First-principles data

According to DFT-PBEsol, AgCuHgS4Sn in I-4 (+1.5% biaxial strain parallel to (100)) has a volume of 22.5 Å3/atom. According to DFT-r2SCAN, the silver cadmium zirconium oxide Ag2CdZrO4 in I-4 has a volume of 16.5 Å3/atom. According to vdW-DF3-opt2, GeSi2 in P-3m1 (at 0.5 GPa) has a volume of 21.0 Å3/atom. At the DFT-PBEsol level, the scandium platinum silicide ScPt2Si2 in I4/mmm shows a volume of 15.9 Å3/atom. According to DFT-r2SCAN, ordered LaHf0.75Zr0.25Ge in C2/m has a volume of 25.3 Å3/atom. According to DFT-PBEsol, the calcium bismuth indium sulfide Ca2BiInS5 in Cmc2_1 has a volume of 22.7 Å3/atom. At the r2SCAN+SOC level, CN3Zr4 in R-3m (9 GPa) shows a volume of 11.9 Å3/atom. At the PBEsol0 level, the magnesium cadmium oxide Mg2CdO3 in I4/mmm shows a volume of 10.6 Å3/atom. According to r2SCAN+D3(BJ), GaHgSSe in R3m has a volume of 23.8 Å3/atom. At the r2SCAN+rVV10 level, Ni2CuZn5 intermetallic in I4/mmm shows a volume of 12.1 Å3/atom. At the DFT-r2SCAN level, SrMgAg5 in I-4m2 shows a volume of 20.7 Å3/atom. Experiment gives GaAs (F-43m) a volume of 22.59 Å³/atom (diffraction). According to DFT-r2SCAN, gallium arsenide in P4_2/mnm has a volume of 24.0 Å3/atom. At the DFT-PBEsol level, Al2CS in P-4m2 shows a volume of 15.2 Å3/atom. In experiments on unstrained NbS (P-6m2), the volume is 15.55 Å³/atom (diffraction). According to DFT-HSE06, niobium monosulfide in P-6m2 (-2% biaxial strain parallel to (10-10)) has a volume of 14.9 Å3/atom. According to DFT-r2SCAN, MgSe2 in R-3m (+1.2% biaxial strain in the (0001) plane) has a volume of 25.3 Å3/atom. According to DFT-PBEsol, Sr4In6O12Te in I-43m has a volume of 23.1 Å3/atom. According to HSEsol, Ta3Cu2 intermetallic in I4/mmm (4 GPa) has a volume of 15.0 Å3/atom. At the PET-OMAD-S (machine-learned potential) level, the strontium copper oxide SrCu2O4 in Pmna shows a volume of 13.6 Å3/atom. At the DFT-HSE06 level, Ca2In2La4OS in I4/mmm shows a volume of 28.5 Å3/atom. In experiments on AlAs (F-43m) at ambient pressure, the volume is 22.67 Å³/atom (diffraction). According to DFT-HSE06, wurtzite aluminum arsenide in P6_3mc (4 GPa) has a volume of 21.8 Å3/atom. According to SG4, the cesium potassium telluride CsKTe in P4_2/mmc has a volume of 52.0 Å3/atom. According to OFR2, CdHfZn intermetallic in I4mm has a volume of 18.2 Å3/atom. At the PET-OMAD-S (machine-learned potential) level, Cs2HgSiSe4 in I-4 shows a volume of 32.7 Å3/atom. According to DFT-HSE06, TaNbS2 in P-31m has a volume of 15.2 Å3/atom.